Computed values

Hf₂ZrSe₆ (No. 164)
functional: rev-vdW-DF2
average volume per atom: 25.4 Å^3/atom

rhombohedral LaAlO₃ (No. 167), +2% (0001) biaxial strain
functional: PET-MAD-S 1.6 (machine-learned potential)
average volume per atom: 11.2 Å^3/atom
measured: unstrained LaAlO3 (R-3c): volume = 10.85 Å³/atom (diffraction)